Cd2Zn2Se3Te (space group R3m) by Stillinger-Weber (force field) → atomic volume 26.6 A^3/atom
diiron phosphide (Fe₂P) (space group No. 62) by DFT (r2SCAN) (remark: doubtful: it relaxed to a cell whose proportions differ from the given one's by over 8%) → atomic volume 11.1 A^3/atom [experiment: Fe2P (P-62m): volume = 11.46 Å³/atom (295 K, diffraction)]
SrBa₅S₄O₂ (space group No. 12) by hybrid DFT (HSE06) → atomic volume 28.1 A^3/atom
Pb₂NaRbAs₂ (space group No. 8) by r2SCAN0 → atomic volume 31.5 A^3/atom
MoV₂SrO₈ (space group No. 12) by DFT (PBEsol) → atomic volume 14.8 A^3/atom
ScLu₂Rb₃Po₆ (space group No. 12) by LC-ωPBE → atomic volume 37.3 A^3/atom
Ir4Co5 (space group I4/mmm) by DFT (r2SCAN) → atomic volume 12.5 A^3/atom
SnGeSSe (space group No. 11) by r2SCAN+rVV10 → atomic volume 24.3 A^3/atom
InGa3Al4As8 (space group C2) by PET-OMAD-S (machine-learned potential) → atomic volume 23.5 A^3/atom
Pd₄La₂P₃ (space group No. 119) by DFT (r2SCAN) → atomic volume 18.9 A^3/atom
HfGe₃O₈ (space group No. 3) by DFT (PBEsol) → atomic volume 9.9 A^3/atom
BiPbO₂F (space group No. 11) by DFT (r2SCAN) → atomic volume 18.2 A^3/atom
Nb₃TaP₈ (space group No. 1) by MACE-MPA-0 (machine-learned potential) → atomic volume 15.9 A^3/atom
CrNbP (space group No. 189) by MACE-MPA-0 (machine-learned potential) → atomic volume 13.3 A^3/atom
Al₂Si₂SO₅ (space group No. 8) by DFT-LDA → atomic volume 11.6 A^3/atom
Cu₆PtNi (space group No. 123) by DFT (PBEsol) → atomic volume 11.7 A^3/atom
Ga4AlIn5P4Sb6 (space group Cm) by DFT (PBEsol) → atomic volume 27.9 A^3/atom
W₅Nb₂ (space group No. 166) by SevenNet-0 (machine-learned potential) → atomic volume 16.7 A^3/atom
LaYSi2 (space group Amm2) by MACE-MPA-0 (machine-learned potential) → atomic volume 23.8 A^3/atom
GaAlMn₂Ir₂Fe₂ (space group No. 115) by DFT-LDA (remark: doubtful) → atomic volume 12.0 A^3/atom
Bi₂Hg (space group No. 164) by DFT (r2SCAN) → atomic volume 33.9 A^3/atom
Au₃TiMg₂ (space group No. 123) by PET-OMat-S (machine-learned potential) → atomic volume 17.8 A^3/atom
AlMg₂NaSeS₃ (space group No. 8) by DFT (PBEsol) → atomic volume 23.3 A^3/atom
IrV₃Ti₂ (space group No. 166) by hybrid DFT (HSE06) → atomic volume 14.7 A^3/atom
cesium hexachlorocerate(IV) (Cs₂CeCl₆) (space group No. 225) by DFT (PBEsol) → atomic volume 32.7 A^3/atom [experiment: Cs2CeCl6 (P-3m1): volume = 32.48 Å³/atom (diffraction)]
Ga6Al2As7Sb (space group Cm) by DFT (PBEsol) → atomic volume 23.7 A^3/atom
Bi₄Se₄TeS (space group No. 12) by rev-vdW-DF2 → atomic volume 29.4 A^3/atom
Zr₈Si (space group No. 139) by DFT (r2SCAN) → atomic volume 21.7 A^3/atom
GaV₄Ge (space group No. 123) by PET-OMat-S (machine-learned potential) → atomic volume 13.9 A^3/atom
Zr₆CdMg (space group No. 65) by DFT (r2SCAN) → atomic volume 22.3 A^3/atom
Co₆Nb₄Ta₃ (space group No. 166) by DFT (PBEsol) → atomic volume 13.8 A^3/atom
SnCu₂Te₃ (space group No. 44) by PET-OMat-S (machine-learned potential) → atomic volume 29.4 A^3/atom